According to r2SCAN meta-GGA, O5 Si1 Zn3 [P2_1, No. 4] has a shear modulus of 38 GPa and a Young's modulus of 101 GPa.
At the r²SCAN+U level, Cu2 O4 Pb1 [I4_1/a, No. 88] shows a shear modulus of 59 GPa and a Young's modulus of 158 GPa.
At the r2SCAN meta-GGA level, NiAs-type magnesium selenide shows a shear modulus of 37 GPa and a Young's modulus of 94 GPa.
At the r2SCAN meta-GGA level, Al1 Ge1 Re1 [I4mm, No. 107] shows a shear modulus of 164 GPa and a Young's modulus of 390 GPa.
According to r2SCAN meta-GGA, O8 Pb1 Pt2 Zn2 [Pnnm, No. 58] has a shear modulus of 54 GPa and a Young's modulus of 147 GPa.
According to r²SCAN+rVV10, B4 Gd2 Ir1 Mn1 [P2_1/m, No. 11] has a shear modulus of 114 GPa and a Young's modulus of 278 GPa.
At the r2SCAN meta-GGA level, Al8Si [I4/mmm] shows a shear modulus of 37 GPa and a Young's modulus of 99 GPa.
According to r2SCAN meta-GGA, B6 Ti2 Zr1 [P6/mmm, No. 191] has a shear modulus of 250 GPa and a Young's modulus of 564 GPa.
At the GGA-PBEsol level, B1 Cr2 Ga1 [P6_3/mmc, No. 194] shows a shear modulus of 119 GPa and a Young's modulus of 296 GPa.
According to r2SCAN meta-GGA, Al1 As4 Cu1 Si2 [I-4, No. 82] has a shear modulus of 50 GPa and a Young's modulus of 125 GPa.
At the r2SCAN meta-GGA level, B5 Th1 Y1 [P2_1/c, No. 14] shows a shear modulus of 114 GPa and a Young's modulus of 270 GPa.
According to r2SCAN meta-GGA, Cd5 Cs4 Cu2 S8 [C2, No. 5] has a shear modulus of 10 GPa and a Young's modulus of 27 GPa.
According to r2SCAN meta-GGA, Ca1 S3 Y2 [C2/m, No. 12] has a shear modulus of 54 GPa and a Young's modulus of 135 GPa.
At the r²SCAN+rVV10 level, Al1 Ge2 Ni2 [P3m1, No. 156] shows a shear modulus of 49 GPa and a Young's modulus of 132 GPa.
At the GGA-PBEsol level, B1 S3 Y4 [I4/mmm, No. 139] shows a shear modulus of 66 GPa and a Young's modulus of 162 GPa.
At the r²SCAN+rVV10 level, vanadium(II) sulfide (VS) [Cmcm, No. 63] shows a shear modulus of 66 GPa and a Young's modulus of 163 GPa.
According to r2SCAN meta-GGA, Al2SeO6 [P42/mnm] has a shear modulus of 157 GPa and a Young's modulus of 384 GPa.
According to r2SCAN meta-GGA, Nb3 O8 V1 [P-4m2, No. 115] has a shear modulus of 64 GPa and a Young's modulus of 166 GPa.
At the r2SCAN meta-GGA level, Ir2FeSn [P4/mmm] shows a shear modulus of 31 GPa and a Young's modulus of 88 GPa.
At the r2SCAN meta-GGA level, AgCuIn2S4 [I-4] shows a shear modulus of 20 GPa and a Young's modulus of 55 GPa.
According to r2SCAN meta-GGA, F4 Mg15 N1 O14 Ti2 [P2/m, No. 10] has a shear modulus of 104 GPa and a Young's modulus of 252 GPa.
At the r²SCAN+U level, Cu2 Na1 O4 Y1 [I4/mmm, No. 139] shows a shear modulus of 75 GPa and a Young's modulus of 193 GPa.
At the r2SCAN meta-GGA level, Ag3 Au3 Ge10 P12 [R3m, No. 160] shows a shear modulus of 42 GPa and a Young's modulus of 107 GPa.
At the r²SCAN+U level, gallium orthovanadate (GaVO4) [P3_121, No. 152] shows a shear modulus of 15 GPa and a Young's modulus of 34 GPa.
At the r2SCAN meta-GGA level, Hf2 Os6 Sc3 W1 [P-3m1, No. 164] shows a shear modulus of 122 GPa and a Young's modulus of 311 GPa.
At the r²SCAN+rVV10 level, Al3 B3 H3 O12 Y1 [R3, No. 146] shows a shear modulus of 77 GPa and a Young's modulus of 199 GPa.
At the r2SCAN meta-GGA level, ZnIn(AsO4)F2 [Pna21] shows a shear modulus of 44 GPa and a Young's modulus of 112 GPa.
According to r2SCAN meta-GGA, C4 Mo1 Re1 W2 [Amm2, No. 38] has a shear modulus of 301 GPa and a Young's modulus of 724 GPa.
At the r2SCAN meta-GGA level, TaNbV3Ge [P63mc] shows a shear modulus of 69 GPa and a Young's modulus of 185 GPa.
According to r²SCAN+D4, rhombohedral elemental phosphorus has a shear modulus of 70 GPa and a Young's modulus of 155 GPa. Experimentally, P (white, I-43m) has a shear modulus of 1.77 GPa and a Young's modulus of 4.61 GPa.
At the r2SCAN meta-GGA level, rhombohedral tin monotelluride shows a shear modulus of 20 GPa and a Young's modulus of 50 GPa. Experiment gives SnTe (Fm-3m) a shear modulus of 20.8 GPa (isotropic average of measured elastic constants) and a Young's modulus of 51.2 GPa (ultrasonic pulse echo).
According to r²SCAN+U, Cu3 O8 Ti3 [C2/m, No. 12] has a shear modulus of 52 GPa and a Young's modulus of 140 GPa.